Calculated properties

* C49 ZrSi$_2$: MACE-MPA-0 (machine-learned potential) average volume per atom 16.7 Å^3/atom; vs observed: volume = 16.79 Å³/atom (diffraction)
* YScIn$_2$N$_4$ (I$\bar{4}$m2): PET-MAD-S 1.6 (machine-learned potential) average volume per atom 12.8 Å^3/atom
* α-P$_3$N$_5$ (C2/c): vdW-DF2 average volume per atom 12.7 Å^3/atom; vs observed: P3N5 (Imm2): volume = 9.25 Å³/atom (diffraction)
* CaPt$_2$AlGa (P4/nmm): DFT (r2SCAN) average volume per atom 18.5 Å^3/atom
* La6Co2Pd (P-31m), P-31m order with 67% unlike pairs: MACE-MPA-0 (machine-learned potential) average volume per atom 33.2 Å^3/atom
* CSe2 (P42/mnm), at 2 GPa, started as P41212: HSE06+D3 average volume per atom 26.7 Å^3/atom
* BaSnScNbO6 (R3m): hybrid DFT (HSE06) average volume per atom 13.9 Å^3/atom
* InTaO4 (Pnc2): DFT (PBEsol) average volume per atom 12.1 Å^3/atom; vs observed: InTaO4 (P2/c): volume = 11.98 Å³/atom (diffraction)
* HfTaSi (P$\bar{6}$2m): PET-OMat-S (machine-learned potential) average volume per atom 17.7 Å^3/atom
* BaSr$_2$Ti$_3$O$_9$ (P4/mmm): PET-OMAD-S (machine-learned potential) average volume per atom 12.0 Å^3/atom
* Ir$_3$AgCu$_4$ (Cm), -0.5% isotropic strain within the (001) plane: DFT (PBEsol) average volume per atom 13.2 Å^3/atom
* NbW$_3$S$_3$Se$_5$ (P3m1): rev-vdW-DF2 average volume per atom 19.8 Å^3/atom